CdZnSn2O6 [R3, rhombohedral], in the unit cell of CoZnSn2O6 by HISS -> min. optical phonon freq. at Γ (imag. as negative) 133.1 cm^-1
NaYOsH6 [F-43m], at 12 GPa by DFT-PBEsol (remark: without LO-TO splitting) -> highest optical phonon frequency at Γ 2004 cm^-1
In4SnPb3 [C222] by HISS -> density of states within about 0.4 eV of the Fermi energy 0.425 states/eV per atom, alloy formation enthalpy from the I41/amd parent compounds InSn and InPb 2.300 meV/atom
BiNbO4 [Cmc21, orthorhombic] by HISS -> calculated band gap 4.3 eV; vs observed: BiNbO4 (phase not stated): band gap = 2.6 eV
Ti2V2GeSi [P4mm] by MACE-MPA-0 (machine-learned potential) -> bulk elastic modulus 148 GPa
Cd2OS [Cm, monoclinic] by r2SCAN0 -> calculated band gap 2.1 eV
PbBr3 [C2/m, monoclinic] by DFT-HSE06 -> calculated band gap 2.8 eV
Ga4Al3P7 [R3m] by PET-OMAD-S (machine-learned potential) -> formation energy from the elements -0.5 eV per atom
In3Al2PSb4 [R3m], +3% biaxial strain in the (0001) plane by DFT-PBEsol -> total energy per atom referenced to zero strain 16.73 meV/atom, average in-plane stress (tensile positive) 2.803 GPa
Gd3GaO [Pm-3m, cubic] by DFT-HSE06 (remark: not the ground state) -> formation energy from the elements -1.4 eV per atom
D022 TaAl3, +2.25% shear, axes [100] and [001] by DFT-r2SCAN -> min. optical phonon freq. at Γ (imag. as negative) 164.9 cm^-1
GaAl2N3 [Immm, orthorhombic], uniaxially strained by -0.8% along [010] by rMGGAC -> calculated Eg^dir 4.447 eV; vs observed: GaAl2N3 (alloy, P63mc): band gap = 4.87 eV (film, optical transmittance and reflectance)
Hf3Mg2 [R-3m] by DFT-r2SCAN -> mass density 9.021 g/cm³, average nearest-neighbour interatomic distance 2.925 angstrom, lattice parameter a 4.950 angstrom, c-axis lattice parameter 15.20 angstrom, mean bond length between the Hf site and its 8 nearest neighbours 3.071 angstrom
Pb7Sn3 [C2/m, monoclinic], (001)-plane biaxial strain: +1% by DFT-HSE06 -> volume 30 Å³ per atom
TiIrZnAl [F-43m, cubic], uniaxially strained by -2% along [111] by MS0 -> total energy per atom referenced to zero strain 6.449 meV/atom, longitudinal stress in uniaxial tension (+) or compression (−) -6.663 GPa
NbNiGe [P4/nmm, tetragonal] by DFT-PBEsol -> formation energy from the elements -0.5 eV per atom
B2NP [I-42d] by PET-MAD-S 1.6 (machine-learned potential) -> volume 9 Å³ per atom
ZrRu2Si [Fm-3m, cubic] by PET-MAD-S 1.6 (machine-learned potential) -> mean κ_lat (T = 300 K) 20.34 W/(m K), average lattice thermal conductivity of the isotopically pure crystal at 300 K 22.88 W/(m K)
Ca2Ga3Zn [Cm] by DFT (LDA) -> calculated band gap 0.0 eV
InGa3N3As [Cm, monoclinic] by DFT-PBEsol (remark: without LO-TO splitting) -> highest optical phonon frequency at Γ 547 cm^-1
TaAu [Cmme, orthorhombic], at 20 GPa by r2SCAN+SOC -> density of states within about 0.2 eV of the Fermi energy 0.629 states/eV per atom, mean carrier speed at the Fermi energy 5.178 10⁵ m/s
SrRu2SiP [I4mm, tetragonal] by DFT-PBEsol -> (ρλ)_ab 18.88 10⁻¹⁶ Ω m², product of resistivity and electron mean free path along the c direction 11.62 10⁻¹⁶ Ω m², Hill-averaged Poisson ratio 0.184, vL (polycrystal) 5.420 km s⁻¹, transverse elastic wave velocity in the polycrystal 3.373 km s⁻¹, Debye characteristic temperature from elastic data 428.0 K
SiSb2Te4 [R-3m, rhombohedral] by rev-vdW-DF2 (remark: without LO-TO splitting) -> highest optical phonon frequency at Γ 220 cm^-1
Y2CuZnSb2O2 [P-4m2, tetragonal] by PBEsol+U -> volume 18 Å³ per atom